Calculated properties

We ran PBEsol on an ultrathin sheet of ordered Hf₀.₅Ti₀.₅Se₃ (lattice parameters set to HfTiS₆ values) and found that its mean nearest-neighbour distance is 2.528 angstrom, its vertical distance between the top and bottom atoms is 6.223 angstrom and its mean first-shell distance at the Se site is 2.594 angstrom. We ran B3LYP on LiInTe2 (P3m1) and found that its calculated lowest direct bandgap is 1.040 eV. Experiment gives LiInTe2 (chalcopyrite, I-42d) a band gap of 1.46 eV. We ran PBE on KCuNbN2 (P-4m2) (remark: doubtful: it includes the strain energy of another functional's geometry) and found that its ΔHf is -0.24 eV/atom. When hexagonal intermetallic Ag₂In (P6₃/mmc) is calculated with WC, the D(E) averaged from about 0.2 eV below to about 0.2 eV above EF is 0.231 states/eV per atom. When TaMnCoAl (F-43m) is calculated with PBE, the volume is 13.1 A^3/atom. When ZrMoN2 (P-6m2) is calculated with PBEsol, the volume is 10.9 A^3/atom. We ran PBE on orthorhombic BaPbZr₂O₆ (barium lead zirconium oxide) (Pmm2) ((010)-plane biaxial strain: +3%, cell clamped out of plane) and found that its E_strain is 20.24 meV atom⁻¹ and its mean in-plane stress σ∥ (positive = tensile) is 6.505 GPa. When hexagonal TaMoP₂Cl₂ (P-6m2) (at a pressure of 2 GPa) is calculated with PBE+D3(BJ), the length of lattice vector a is 3.068 angstrom, the length of lattice vector c is 12.36 angstrom, the crystal density is 6.751 g/cm3, the mean nearest-neighbour distance is 2.480 angstrom, the distance from phosphorus to the closest atom in its first coordination shell is 2.449 angstrom and the distance from phosphorus to the furthest atom in its first coordination sphere is 2.449 angstrom. When tetragonal intermetallic RuAl₂ (I4/mmm) (at a pressure of 8 GPa) is calculated with PBE (remark: without LO-TO splitting), the highest Γ-point phonon frequency is 460 1/cm. We ran PBEsol on cubic intermetallic Au₃Cu (Pm-3m) and found that its wavenumber of the lowest-lying optical phonon at the Brillouin zone centre (negative if imaginary) is 87.29 1/cm. When tetragonal Ba₂ZrSnO₆ (barium zirconium tin oxide) (P4/mmm) is calculated with rigid-ion Morse (force field), the bulk modulus B is 166 GPa. When tetragonal Sr₂TiN₂Br₂ (I4/mmm) is calculated with HSE06, the calculated lowest direct bandgap is 1.377 eV. We ran SevenNet-0 (machine-learned potential) on rhombohedral ScGa₂AlO₆ (scandium gallium aluminum oxide) (R3) and found that its wavenumber of the lowest-lying optical phonon at the Brillouin zone centre (negative if imaginary) is 155.4 1/cm. We ran PBE on rhombohedral BiMn₂InO₆ (bismuth manganese indium oxide) (R3) and found that its crystal density is 7.280 g/cm3, its mean nearest-neighbour distance is 2.061 angstrom, its length of lattice vector a is 5.455 angstrom and its length of lattice vector c is 14.06 angstrom. When t-ZrO₂ is calculated with HSE06@PBE, the calculated lowest direct bandgap is 6.190 eV. Experiment gives ZrO2 (tetragonal, P42/nmc) a smallest direct gap of 5.87 eV (film, nanostructure, 5 nm layers in Al2O3 nanolaminate, Al2O3 absorption subtracted, optical transmission and reflection). We ran PBE+D3(BJ) on hexagonal BiVSe₄ (bismuth vanadium selenide) (P-6m2) (+1.5% biaxial strain parallel to (0001)) and found that its volume is 23.3 A^3/atom. We ran PBE+D3 on HgMg3S3Te (Cm) and found that its calculated lowest direct bandgap is 1.140 eV. When monoclinic Ga₃B₃N₅As (Cm) (uniaxial [100] strain of +1.6%) is calculated with PBE (remark: doubtful), the harmonic average of the effective mass of holes over crystal directions is 0.388 m0. We ran r2SCAN on C15 NbCr₂ (-1% biaxial strain parallel to (111)) and found that its D(E) averaged from about 0.2 eV below to about 0.2 eV above EF is 0.912 states/eV per atom. We ran PBE on 4H-ZnSe (P63mc) and found that its volume is 23.6 A^3/atom. Measurements on ZnSe (F-43m) find a volume of 22.55 Å³/atom (diffraction). When rhombohedral Mn₆WO₁₂ (manganese tungsten oxide) (R-3) is calculated with PBE+U, the volume is 10.9 A^3/atom. When monoclinic NiAlF₅ (nickel aluminum fluoride) (C2/m) is calculated with PBEsol, the volume is 11.3 A^3/atom. When tetragonal ordered Cd₀.₅Zn₀.₅Te (P-4m2) is calculated with PET-MAD-S 1.6 (machine-learned potential), the wavenumber of the lowest-lying optical phonon at the Brillouin zone centre (negative if imaginary) is 48.52 1/cm. When an ultrathin sheet of PbHgSe₂ (lead mercury selenide) (-1.5% in-plane biaxial strain) is calculated with r2SCAN, the electron effective mass m* is 0.10 m0. When orthorhombic MgVB₃O₇ (Cmme) is calculated with PBE+U, the volume is 8.8 A^3/atom. We ran PBEsol on rhombohedral InGaO₃ (indium gallium oxide) (R32) (+1% biaxial strain parallel to (0001)) and found that its electron effective mass m* is 0.17 m0. We ran RPBE on cubic Zr₃VN₄ (zirconium vanadium nitride) (Pm-3m) (-0.5% biaxial strain parallel to (001)) and found that its D(E) averaged from about 0.4 eV below to about 0.4 eV above EF is 0.256 states/eV per atom and its maximum site-projected spin moment is 1.929 μB. We ran HSE06@PBE on orthorhombic MgPbZr₂O₆ (magnesium lead zirconium oxide) (Pmm2) and found that its calculated Eg is 3.96 eV. We ran optB88-vdW on trigonal intermetallic MnFeNi (P3m1) (uniaxial [0001] strain of -0.75%) and found that its D(E) averaged from about 0.2 eV below to about 0.2 eV above EF is 1.355 states/eV per atom, its average vF is 2.685 10⁵ m/s, its E_strain is 0.816 meV atom⁻¹ and its tension-positive uniaxial stress is -3.308 GPa. When SnSiO4 (P2) (-1.5% uniaxial strain along [010]) is calculated with PBE (remark: doubtful), the harmonic average of the effective mass of holes over crystal directions is 6.589 m0. When orthorhombic Eu₂Sr₃Sn₂P₆ (europium strontium tin phosphide) (Pbam) is calculated with PBE+U, the maximum site-projected spin moment is 6.720 μB. We ran PBE on trigonal HfMoN₂ (hafnium molybdenum nitride) (P-3m1) (-4.5% biaxial strain parallel to (0001)) and found that its length of lattice vector a is 2.827 angstrom, its length of lattice vector c is 5.926 angstrom, its crystal density is 12.24 g/cm3, its mean nearest-neighbour distance is 2.186 angstrom, its distance from hafnium to the closest atom in its first coordination shell is 2.243 angstrom and its distance from hafnium to the furthest atom in its first coordination sphere is 2.243 angstrom.